Computed values

When HfNiSi in F-43m is calculated with r2SCAN (remark: without LO-TO splitting), the highest-frequency Γ mode without LO–TO splitting is 308 cm⁻¹.

We ran MACE-MPA-0 (machine-learned potential) on SnMoS4 in Imma (remark: without LO-TO splitting) and found that its highest-frequency Γ mode without LO–TO splitting is 311 cm⁻¹.

We ran Stillinger-Weber (force field) on trigonal ordered Cd0.75Zn0.25S in P3m1 (remark: without LO-TO splitting) and found that its highest-frequency Γ mode without LO–TO splitting is 442 cm⁻¹.

We ran MACE-MPA-0 (machine-learned potential) on rhombohedral ordered Mg0.2Cd0.8O in R3m (remark: without LO-TO splitting) and found that its highest-frequency Γ mode without LO–TO splitting is 535 cm⁻¹.

We ran PET-OMAD-S (machine-learned potential) on Al3PAs2 in Imm2 (remark: without LO-TO splitting) and found that its highest-frequency Γ mode without LO–TO splitting is 413 cm⁻¹.

When ZnGeN2 in P3m1 (on the lattice of ZnSiN2) is calculated with PBE+D3 (remark: without LO-TO splitting), the highest-frequency Γ mode without LO–TO splitting is 834 cm⁻¹. Experiment gives unstrained ZnGeN2 (Pna21) a highest zone-centre phonon of 785.9 cm⁻¹ (single crystal, polarized micro-Raman).

When tetragonal Cu2Pt7Co3Fe2 in P4mm is calculated with EAM (force field) (remark: without LO-TO splitting), the highest-frequency Γ mode without LO–TO splitting is 244 cm⁻¹.

When trigonal lithium hexafluorostannate in P-31m is calculated with PBE (remark: without LO-TO splitting), the highest-frequency Γ mode without LO–TO splitting is 531 cm⁻¹.

We ran PBE+D3 on B1 calcium monoselenide (remark: without LO-TO splitting) and found that its highest-frequency Γ mode without LO–TO splitting is 178 cm⁻¹. Measurements on it find a highest zone-centre phonon of 168 cm⁻¹ (single crystal, infrared reflection).

When cubic ordered Ge0.125Si0.875 in P-43m is calculated with GFN1-xTB (tight binding) (remark: without LO-TO splitting), the highest-frequency Γ mode without LO–TO splitting is 439 cm⁻¹.

We ran r2SCAN on hexagonal manganese diboride in P6/mmm (under biaxial strain of -2.4% in the (11-20) plane) (remark: not the ground state; doubtful; without LO-TO splitting) and found that its highest-frequency Γ mode without LO–TO splitting is 746 cm⁻¹.

When trigonal TiSiC2 in P3m1 is calculated with MACE-MPA-0 (machine-learned potential) (remark: without LO-TO splitting), the highest-frequency Γ mode without LO–TO splitting is 637 cm⁻¹.

We ran PET-OMat-S (machine-learned potential) on marcasite-type ruthenium diantimonide (under biaxial strain of +0.75% in the (100) plane) (remark: without LO-TO splitting) and found that its highest-frequency Γ mode without LO–TO splitting is 229 cm⁻¹.

We ran PET-MAD-S 1.6+D3(BJ) (machine-learned potential) on orthorhombic Ba2Cs2Cl3Br3 in Pmm2 (remark: without LO-TO splitting) and found that its highest-frequency Γ mode without LO–TO splitting is 234 cm⁻¹.

When trigonal Ga5InN5Sb in P3m1 is calculated with GFN1-xTB (tight binding) (remark: without LO-TO splitting), the highest-frequency Γ mode without LO–TO splitting is 525 cm⁻¹.

When monoclinic Co2Ba4P3Cl3 in C2/m is calculated with SevenNet-l3i5 (machine-learned potential) (remark: without LO-TO splitting), the highest-frequency Γ mode without LO–TO splitting is 637 cm⁻¹.